Computed values

Compound & Symmetry & Functional & Result & experiment \\
\hline
tin hypothiodiphosphate & P-31c & r2SCAN+rVV10 & density 3.28 g/cm³; energy above competing phases 83 meV/atom; cohesive energy 3.59 eV/atom & Sn2P2S6 (monoclinic, Pc): density = 3.574 g/cm³ (single crystal, calculated from X-ray cell) \\
Mn$_{4}$AsCl$_{5}$ & C2/m & r2SCAN+U+rVV10 & calculated band gap 2.39 eV & - \\
cesium tin triiodide & Pnma & r2SCAN+rVV10 & density 4.42 g/cm³; cohesive energy 2.73 eV/atom & - \\
zinc telluride & P4$_{2}$/mnm & r2SCAN+rVV10 & volume 29.6 Å³/atom & ZnTe (F-43m): volume = 28.08 Å³/atom (diffraction) \\